First-principles data

* tetragonal RbMo2HgSb5 [I4/mcm]: DFT (r2SCAN) volume per atom 29 Å³/atom
* ScCo2P2 [P-3m1]: DFT (r2SCAN) volume per atom 14 Å³/atom
* hexagonal WTc3C2 [P-6m2]: DFT (r2SCAN) shear modulus G 219 GPa, modulus of elasticity in tension 546 GPa
* trigonal Ba24HgZr5O36 [P-3]: r²SCAN0 volume per atom 18 Å³/atom
* YAu3Zn2 [Pmmn], (012) surface: the study of adsorption in HSE06+D4 (starting from r²SCAN's structures) hydrogen adsorption energy E_ads at the HSE06-D4 level -0.40 eV, CO adsorption energy (HSE06+D4) -0.88 eV, difference in adsorption energies (H minus CO) at the HSE06-D4 level 0.48 eV
* Zr2CO [Fd-3m], (100) surface: DFT (r2SCAN) NH3 adsorption energy ΔE_ads in the molecular state from r2SCAN -1.01 eV
* GaGeS [R-3m]: optB86b-vdW volume per atom 23 Å³/atom
* monoclinic Pd3PtAs8 [P21]: r²SCAN+rVV10 volume per atom 18 Å³/atom
* tetragonal scheelite BiVO4 [I41/a]: r²SCAN+rVV10 net magnetization 0.0 Bohr magnetons per atom
* tetragonal SrYPd6 [P4/mmm]: DFT (r2SCAN) E_form -0.6 eV/atom
* orthorhombic Nb6PbTe [Cmcm]: DFT (r2SCAN) net magnetization 0.0 Bohr magnetons per atom
* Hf5Sn7O24 [Pmmm]: r²SCAN+rVV10 shear modulus G 102 GPa, modulus of elasticity in tension 265 GPa
* trigonal GaAl5P6 [P31m], silicon-on-phosphorus substitution: r²SCAN+rVV10, against HSE06's band edges dopant acceptor ionization energy EA − EV 0.83 eV, deepest defect level measured from the nearest band edge 0.83 eV
* rhombohedral LiMoIn26P26 [R3m], (11-20) facet: r²SCAN+rVV10 surface energy per unit area 0.8 J m-2
* rhombohedral Zn3TeO6 [R-3]: hybrid DFT (HSE06) computed lowest direct bandgap 3.50 eV
* Ba2FeWO8 [I-4]: hybrid DFT (HSE06) computed band gap 3.5 eV
* tetragonal Ti2MnCu2Hg2 [I4/mmm]: DFT (r2SCAN) E_form 0.0 eV/atom
* tetragonal CuGaO2 [P-4m2]: DFT (r2SCAN) volume per atom 12 Å³/atom; vs measured: CuGaO2 (R-3m): volume 11.32 Å³/atom (diffraction)
* tetragonal Li4Ho5Ni4Ge6 [P4/mbm]: DFT (r2SCAN) E_form -0.6 eV/atom
* tetragonal Ti4Bi3O2 [P4/mmm]: DFT (r2SCAN) E_form -1.3 eV/atom
* Mg5Pd2Pt4Tl [P4/mmm], (001) surface: DFT (r2SCAN) H2S adsorption energy ΔE_ads in the molecular state from r2SCAN -0.14 eV
* anglesite (PbSO4): DFT (r2SCAN) self-trapping energy EST of a hole 0.87 eV, ε_STH − ε_VBM 2.53 eV
* orthorhombic Al3BN4 [Pmn21]: a fit to the RPA's screening (on r²SCAN's bands) inverse screening length 1.44 Å⁻¹
* triclinic Cd3Zn4Al4Se12 [P1]: hybrid DFT (HSE06) computed lowest direct bandgap 2.84 eV
* orthorhombic AgZnGaTe3 [C2221]: r²SCAN+rVV10 volume per atom 29 Å³/atom
* tetragonal ScHfN2 [I41/amd], neutral nitrogen vacancy, N-rich regime: DFT (r2SCAN) E_form 4.4 eV
* rhombohedral CsNi3In4 [R-3m]: r²SCAN+rVV10 volume per atom 23 Å³/atom
* orthorhombic LaRhO3 [Pnma], (1 1 1) facet: DFT (PBEsol) (remark: may be polar) surface energy per unit area 1.6 J m-2
* cubic LiSn4S8 [F-43m]: DFT (r2SCAN) E_form -0.6 eV/atom
* monoclinic La5O6 [C2/m]: DFT (r2SCAN) net magnetization 0.0 Bohr magnetons per atom
* hexagonal Sr2MgGeTe [P63/mmc]: r²SCAN+rVV10 net magnetization 0.0 Bohr magnetons per atom
* cubic K2MoO4 [Fd-3m]: DFT (r2SCAN) ε∞ (r2SCAN) 2.70